First-principles data

formula & symmetry & system & experimental value & functional & volume per atom [Å3/atom] \\
\hline
GaAl3N4 & P-43m & - & - & DFT (PBEsol) & 10.7 \\
tin triphosphide & No. 166 & at 8 GPa & SnP3 (R-3m) at ambient pressure: volume 20.65 Å³/atom (diffraction) & DFT (r2SCAN) & 18.5 \\
WC-type NbN & P-6m2 & -3% biaxial strain in the (0001) plane & unstrained NbN (P-6m2): volume 10.44 Å³/atom (diffraction) & DFT (PBEsol) & 10.1 \\
B27 YCu & - & - & - & DFT (PBE) & 21.4 \\
Ni4HCl & P2/m & - & - & DFT (PBE) & 12.3 \\
Mg$_2$SnTiO$_6$ & No. 25 & - & - & DFT (PBE) & 13.8 \\
CuGaAsCl & No. 24 & at 2 GPa & - & PET-OMAD-S (machine-learned potential) & 20.7 \\
rhodplumsite (Rh$_3$Pb$_2$S$_2$) & - & +1% biaxial strain in the (0001) plane & - & MACE-MPA-0 (machine-learned potential) & 19.7 \\
GeSi$_5$C$_6$ & No. 156 & -1.5% biaxial strain in the (0001) plane & - & DFT (PBE) & 10.5 \\
Ca$_2$ZnN$_2$ & No. 139 & +2.4% biaxial strain in the (001) plane & unstrained Ca2ZnN2 (I4/mmm): volume 16.26 Å³/atom (diffraction) & DFT (PBE) & 17.0 \\
TlI-type silver chloride & No. 63 & - & AgCl (Fm-3m): volume 21.33 Å³/atom (diffraction) & PET-OMat-S (machine-learned potential) & 21.4 \\
GeSi$_2$N$_4$ & No. 74 & -1.2% uniaxial strain along [100] & - & DFT (PBEsol) & 8.8 \\